compound; space group; case; method; remark; result; experimental value
Ti2Si3; #69; silicon-site antimony (site 1 of 2), 1 in 18; r2SCAN+SOC; -; energy of substitution 0.5 eV; -
Li3As; P63/mmc; -; PBEsol; -; average volume per atom 16 Å³ per atom; volume 16.27 Å³/atom (diffraction)
MgNi5; -; (010) film, about 11 Å thick; PBEsol+DMFT; -; "maximum long-time d-shell magnetic moment in the paramagnetic phase 0.576 Bohr magnetons; instantaneous d-shell moment (maximum over sites) 1.010 Bohr magnetons; quasiparticle mass renormalisation 2.788"; -
Cs3YF6; P-1; Se substituting for F (site 1 of 3), 1 in 18; HSE06; -; "calculated largest energy gap near the Fermi level 3.158 eV; calculated occupied-unoccupied gap 1.853 eV; M_tot per cell 1 Bohr magnetons; largest atomic spin magnetic moment 0.739 Bohr magnetons"; -
Co2Ni2GeSi3; #42; -; PBEsol; -; magnetic moment per atom 0.1 μB/atom; -
Mn2Ga2Sn; #164; (0001) surface, 5.0 Å film; PBEsol; -; "average nearest-neighbor distance 2.630 Å; separation of the film's two opposite outermost atomic planes 3.646 Å; shortest interatomic distance 2.601 Å"; -
CoNi2Al4; R-3m; -; PBEsol; -; enthalpy of formation -0.6 eV per atom; -
shandite-type Ni3In2Se2; -; selenium-site tellurium, 1 in 8; r2SCAN+SOC; -; density of states within about 0.4 eV of the Fermi energy 0.481 states/eV per atom; -
MnFe2Ge; #216; (110) surface, 7.9 Å film; HSE06; doubtful: it includes the strain energy of another functional's geometry; surface formation energy 1.1 J m⁻²; -
CaLaPd5As2; P4/mmm; neutral As interstitial, 36-atom cell; r2SCAN; -; density of states within about 0.4 eV of the Fermi energy 0.362 states/eV per atom; -
Ba2F2BrI; P4mm; neutral F vacancy, 24-atom cell, from the pure elements; MS1; doubtful: it includes the strain energy of another functional's geometry; formation energy E_f 6.2 eV; -
TaSn2S3Se3; P3m1; neutral Se-on-Sn antisite (site 2 of 2), 36-atom cell; r2SCAN; -; density of states within about 0.4 eV of the Fermi energy 0.231 states/eV per atom; -